Simulation summary

Crystal & Symmetry & System & Theory & Remark & Result & lab value \\
\hline
CdCs2Ge3S8 & P212121 & - & revPBE+D3 & - & volume 27.7 A^3/atom & volume 28.32 Å³/atom (293 K, diffraction) \\
AgAsSe2 & R-3m & at the r2SCAN geometry & HSE06 & - & calculated E_g 0.37 eV & AgAsSe2 (rocksalt (B1), Fm-3m): band gap 0.9 eV \\
monoclinic VAg3O4 & - & - & revPBE & - & ΔE_f -1.05 eV/atom & - \\
Cr2AlC MAX phase & P63/mmc & - & vdW-DF3-opt2 & - & local spin moment on Cr 0.40 μ_B; local spin moment on C 0.01 μ_B & - \\
rhombohedral FeBiO3 & - & - & LAK & - & G_iso 30.0 GPa; isotropic modulus of elasticity E 81.1 GPa; ν (polycrystalline) 0.351; C11 204 GPa; C12 92.7 GPa; C13 28.9 GPa & C11 215 GPa (by acoustic pump-probe spectroscopy, on a single crystal) \\
Magnéli phase V4O7 & - & - & revPBE+D3 & - & unit cell dimension a 5.498 Å; b-axis lattice constant 6.748 Å; unit cell dimension c 6.993 Å; angle between the b and c axes 64.55 deg; angle β between lattice vectors a and c 70.79 deg; unit-cell parameter γ 75.32 deg & a = 5.504 Å (four-circle X-ray diffraction, on the paper's own axes) \\
SnZrS3 & Pnma & - & r²SCAN+D4 & the highest of several in any direction & zone-center LO phonon frequency 337 cm^-1 & - \\
inverse spinel Fe2CoO4 & Imma & - & HSE06 & - & ΔE_f -1.72 eV/atom & Fe2CoO4 (Fd-3m): formation enthalpy -1087.4 kJ/mol (298 K) \\
scheelite-type NaIO4 & - & - & B3LYP & of the electrons alone, at long wavelengths & optical index n 1.65; refractive index anisotropy (Δn) 0.0359 & refractive index 1.743 (powder, at 589 nm, along c, grain immersion in white light) \\
In4Se3 & Pnnm & - & BEEF-vdW & - & volume 30.6 A^3/atom & - \\
monticellite (CaMgSiO4) & Pnma & - & HSEsol & - & ΔE_f -3.15 eV/atom & formation enthalpy -528.7 kcal/mol (monticellite, single crystal, 298 K) \\
Ni3B & Pnma & - & LDA & - & volume 8.8 A^3/atom & volume 9.48 Å³/atom (293 K, diffraction) \\
ilmenite-type TiMgO3 & - & - & HSE06+D3 & without LO-TO splitting & highest phonon wavenumber at q = 0 (without LO–TO splitting) 746 cm^-1 & highest zone-centre phonon 714 cm⁻¹ (powder, 293 K, Raman spectroscopy) \\
KSb5S8 & Pc & - & BLYP & it relaxed far from the starting structure & ΔE_f -0.41 eV/atom & - \\
iridarsenite (IrAs2) & P21/c & - & revPBE & - & ΔE_f -0.41 eV/atom & - \\
Ga4Pb4GeS12 & P-421c & at the r2SCAN geometry & HSE06 with spin-orbit coupling & - & calculated direct band gap 2.91 eV & band gap 2.35 eV (optical spectrum) \\